Calculations on InAlTeO6 [P312] with r²SCAN yield a mean atomic volume of 11.1 Å³/atom.
With r²SCAN, we obtain for lutetium borate [P21/c] an E_form of -3.18 eV atom⁻¹.
Calculations on SrIn2Te2Br2 [P3m1] with r²SCAN+rVV10 yield a mean atomic volume of 36.1 Å³/atom.
Calculations on ScFe2Ge2 [I4/mmm] with r²SCAN yield a modulus of rigidity of 53 GPa and a Young's modulus (Y) of 140 GPa.
Calculations on C36 TiCr2 [P63/mmc] with r²SCAN yield a calculated density of 6.35 g/cc, a decomposition energy ΔE_d (compound minus competing phases) of 91 meV atom⁻¹, a cohesion energy of 3.80 eV atom⁻¹ and a DOS at the Fermi level of 0.52 per eV per atom.
Calculations on Hg2SnF6 [C2/m] with PBE yield a total magnetic moment per atom of 0.00 Bohr magnetons per atom.
Calculations on ScMgHg2 [Fm-3m] with r²SCAN yield a total magnetic moment per atom of 0.00 Bohr magnetons per atom.
Calculations on Cu3Au2O6 [C2] with r²SCAN yield a mean atomic volume of 12.7 Å³/atom.
Calculations on Sr2Cu3Ga [P6/mmm] with r²SCAN yield a modulus of rigidity of 18 GPa and a Young's modulus (Y) of 47 GPa.
With r²SCAN, we obtain for RbNaHfF6 [F-43m] a theoretical VBM–CBM gap of 8.19 eV.
Calculations on Na2PdSe2 [Immm] with HSE06 yield a theoretical VBM–CBM gap of 1.06 eV.
Calculations on NaW2O6 [P4/mmm] with r²SCAN yield a decomposition energy ΔE_d (compound minus competing phases) of -1 meV atom⁻¹ and a DOS at the Fermi level of 0.15 per eV per atom.
With r²SCAN, we obtain for GdHf2O5F [Imm2] an E_form of -3.80 eV atom⁻¹.
With r²SCAN+rVV10, we obtain for selenium tetrabromide [I-43m] a calculated density of 4.28 g/cc, a decomposition energy ΔE_d (compound minus competing phases) of -90 meV atom⁻¹ and a cohesion energy of 1.88 eV atom⁻¹. In experiments on SeBr4 (trigonal, P31c), the density is 3.97 g/cm³.
With r²SCAN+U, we obtain for MnPd2F6 [P42/mnm] a largest atom-resolved magnetic moment of 4.19 μB, a net magnetization of 0.00 T and a ferromagnetic stabilization energy relative to the lowest competing magnetic order of -93 meV per magnetic atom.
With r²SCAN+D4, we obtain for bismuth telluroiodide [P3m1] a mean atomic volume of 39.0 Å³/atom.
With r²SCAN+rVV10, we obtain for SrCuInS3 [Cmcm] a modulus of rigidity of 24 GPa and a Young's modulus (Y) of 63 GPa.
With r²SCAN, we obtain for Na2CaTi2O5 [C2/m] a mean atomic volume of 11.3 Å³/atom.
With r²SCAN, we obtain for LiCuSi [P63/mmc] a calculated density of 4.25 g/cc, a cohesion energy of 3.53 eV atom⁻¹ and a DOS at the Fermi level of 0.24 per eV per atom.
With HSE06, we obtain for CsK2Bi [Fm-3m] a theoretical VBM–CBM gap of 1.07 eV.
With r²SCAN+D4, we obtain for BiTeCl [Amm2] an E_form of -0.48 eV atom⁻¹. Experimentally, BiTeCl (P63mc) has a formation enthalpy of -165 kJ/mol (give or take 0.023, at 298 K, from vapour pressures).
Calculations on VO2F [P31] with r²SCAN+U yield a mean atomic volume of 12.0 Å³/atom.
With r²SCAN, we obtain for Cu2AlBSe4 [Pc] a calculated density of 5.19 g/cc and a cohesion energy of 3.92 eV atom⁻¹.
Calculations on USeS [P-62m] with r²SCAN yield a calculated density of 8.72 g/cc, a decomposition energy ΔE_d (compound minus competing phases) of 24 meV atom⁻¹ and a cohesion energy of 5.35 eV atom⁻¹.